Calculated properties

Calculations on ScRh$_6$C$_2$S$_2$ in Pm (ε$_{biax}$ = +3% in the (100) plane) with PBE yield a DOS near E$_F$ (about ±0.4 eV) of 0.649 states/eV per atom, an E(ε) − E(0) of 10.35 meV atom⁻¹ and a mean in-plane stress σ$_∥$ (positive = tensile) of 3.582 GPa.
Calculations on Sr$_2$HfFeO$_6$ in Fm$\bar{3}$m (treated as non-magnetic) with PBE (remark: doubtful) yield a DOS near E$_F$ (about ±0.4 eV) of 0.620 states/eV per atom.
Calculations on ordered W$_{0.5}$Mo$_{0.5}$N in P3m1 (+2% biaxial strain in (0001), no Poisson relaxation) with PBE yield a DOS near E$_F$ (about ±0.4 eV) of 0.401 states/eV per atom and a mean in-plane stress σ$_∥$ (positive = tensile) of 13.31 GPa.
With PBE, we obtain for Ti$_4$SiC in Imma a DOS near E$_F$ (about ±0.4 eV) of 0.854 states/eV per atom.
With AM05, we obtain for HfNb3S8 in I-42m (on the lattice of HfZr3S8) (remark: doubtful) a DOS near E$_F$ (about ±0.4 eV) of 0.792 states/eV per atom.
Calculations on TaW$_2$MoSe$_8$ in Pmm2 with rev-vdW-DF2 yield a DOS near E$_F$ (about ±0.4 eV) of 0.347 states/eV per atom.
With PBE, we obtain for Mg10AlAs in Amm2 a DOS near E$_F$ (about ±0.4 eV) of 0.389 states/eV per atom.
Calculations on TiRuWN3 in Pm with WC yield a DOS near E$_F$ (about ±0.4 eV) of 0.435 states/eV per atom.
With r²SCAN+rVV10, we obtain for PtSSe in P-1 (P-1 order with 54% unlike pairs) a DOS near E$_F$ (about ±0.4 eV) of 0.151 states/eV per atom.
With PBEsol, we obtain for HfMoCo$_2$Si$_2$ in Pmc2$_1$ a DOS near E$_F$ (about ±0.4 eV) of 0.583 states/eV per atom.
Calculations on simple cubic Bi in Pm-3m with PBE (remark: doubtful) yield a DOS near E$_F$ (about ±0.4 eV) of 0.638 states/eV per atom and a total energy with respect to the R$\bar{3}$m structure of 53.04 meV atom⁻¹.
With PBEsol, we obtain for RuIr$_2$NbO$_8$ in Imm2 (shear strain of +4.5% between the [100] and [010] directions) a DOS near E$_F$ (about ±0.4 eV) of 0.418 states/eV per atom, an E(ε) − E(0) of 1.733 meV atom⁻¹ and a shear stress component of 1.190 GPa.
Calculations on Hf$_2$VC$_3$ in C2/m with PBE yield a DOS near E$_F$ (about ±0.4 eV) of 0.344 states/eV per atom and an energy relative to the P2/m ordering of -43.79 meV atom⁻¹.
Calculations on MgV$_2$O$_4$ in Cmcm with PBEsol yield a DOS near E$_F$ (about ±0.4 eV) of 0.616 states/eV per atom, a spin polarization P close to the Fermi level of 79.57 % and a max. atomic spin moment m$_s$ of 1.207 μB. Measurements on MgV2O4 (tetragonally distorted spinel, I-4m2) find an ordered moment of 0.47 μB (for V, neutron diffraction).
With PBEsol, we obtain for HfZr2Ti3N6 in C2/m (-1.5% biaxial strain in the (001) plane, other dimensions held) a DOS near E$_F$ (about ±0.4 eV) of 0.398 states/eV per atom, an E(ε) − E(0) of 11.05 meV atom⁻¹ and a mean in-plane stress σ$_∥$ (positive = tensile) of -11.18 GPa.
Calculations on TaVS5 in Cmmm with PBE yield a DOS near E$_F$ (about ±0.4 eV) of 0.605 states/eV per atom.
With rev-vdW-DF2, we obtain for In$_5$Al$_2$N$_5$Sb$_2$ in R3m a DOS near E$_F$ (about ±0.4 eV) of 0.189 states/eV per atom.
Calculations on Hf$_3$Si$_5$C$_4$Ge$_4$ in Pm with PBE yield a DOS near E$_F$ (about ±0.4 eV) of 0.318 states/eV per atom.
With PBEsol, we obtain for ordered Ti$_{1.5}$Zr$_{0.5}$NbN$_3$ in P3m1 a DOS near E$_F$ (about ±0.4 eV) of 0.421 states/eV per atom.
Calculations on ordered Mg$_{0.5}$Zn$_{0.5}$ in P6$_3$/mmc with LDA yield a DOS near E$_F$ (about ±0.4 eV) of 0.314 states/eV per atom.
With PBEsol, we obtain for La4FeCuO8 in Cmmm a DOS near E$_F$ (about ±0.4 eV) of 0.104 states/eV per atom, a spin polarization P close to the Fermi level of -17.05 % and a max. atomic spin moment m$_s$ of 2.668 μB.
Calculations on niobium dioxide in C2/m (uniaxial strain ∥ [001]: -3%) with r2SCAN (remark: doubtful: the average over energy may be far from the value at the Fermi level itself, and can even change the other way) yield a DOS near E$_F$ (about ±0.4 eV) of 0.294 states/eV per atom.
Calculations on ordered Hf$_{0.5}$Ti$_{0.5}$NbO$_4$ in Pm (under an applied pressure of 2 GPa) with PBEsol yield a DOS near E$_F$ (about ±0.4 eV) of 0.450 states/eV per atom.
With r²SCAN+rVV10, we obtain for GaAl$_2$B$_3$N$_6$ in P3m1 (under an applied pressure of 4 GPa) a DOS near E$_F$ (about ±0.4 eV) of 0.032 states/eV per atom.
Calculations on V$_5$MoN$_6$ in P$\bar{6}$m2 with r2SCAN yield a DOS near E$_F$ (about ±0.4 eV) of 0.221 states/eV per atom.
Calculations on ordered Hf$_{0.5}$Zr$_{0.5}$Mo$_2$N$_3$ in R3 (ε$_{biax}$ = +0.8% in the (0001) plane) with PBE yield a DOS near E$_F$ (about ±0.4 eV) of 0.438 states/eV per atom, an E(ε) − E(0) of 2.404 meV atom⁻¹ and a mean in-plane stress σ$_∥$ (positive = tensile) of 4.567 GPa.
Calculations on CSi$_5$ in P$\bar{6}$m2 (ε$_{biax}$ = -0.5% in the (0001) plane) with LDA yield a DOS near E$_F$ (about ±0.4 eV) of 0.136 states/eV per atom.
With PBEsol, we obtain for SrHfMo2P6 in Pma2 (+0.5% biaxial strain in the (001) plane) a DOS near E$_F$ (about ±0.4 eV) of 0.418 states/eV per atom, an E(ε) − E(0) of 0.609 meV atom⁻¹ and a mean in-plane stress σ$_∥$ (positive = tensile) of 1.171 GPa.
With AM05, we obtain for Ti$_3$Mo$_3$C$_4$Si$_2$ in P3m1 a DOS near E$_F$ (about ±0.4 eV) of 0.491 states/eV per atom.
With r²SCAN+rVV10, we obtain for WTi$_3$Se$_3$Te$_5$ in P3m1 (constrained to the WMo$_3$Se$_3$Te$_5$ lattice) a DOS near E$_F$ (about ±0.4 eV) of 0.544 states/eV per atom.
Calculations on Sn$_5$CdO$_6$ in Pmm2 (constrained to the Sn$_5$ZnO$_6$ lattice) with PBE+D3(BJ) yield a DOS near E$_F$ (about ±0.4 eV) of 0.123 states/eV per atom.
With r²SCAN+D3(BJ)-ATM, we obtain for NbW$_3$S$_6$Se$_2$ in P3m1 a DOS near E$_F$ (about ±0.4 eV) of 0.191 states/eV per atom.